orthorhombic Al2TaHf (space group Cmmm), cell parameters taken from TiTaAl2 by r2SCAN meta-GGA -> density of states within about 0.2 eV of the Fermi level 0.476 states/eV per atom, mean Fermi velocity 5.809 10⁵ m/s, Drude plasma energy (mean over directions) 5.998 eV, resistivity times mean free path, ρλ (mean over directions) 9.791 10⁻¹⁶ Ω m²
tetragonal Ag2Zr (space group I4/mmm), cell parameters taken from YAg2 by DFT (PBEsol) -> lowest optical phonon at the zone centre (negative if imaginary) 102.8 cm⁻¹
GaS (space group R-3m), -1% uniaxial strain along [0001] by rev-vdW-DF2 (remark: without LO-TO splitting) -> top optical phonon 354 cm-1; vs experiment: GaS (3R rhombohedral R-3m): highest zone-centre phonon = 362 cm⁻¹ (film, Raman)
V2Pb (space group I4/mmm) by DFT-LDA -> elastic Debye temperature 346.8 K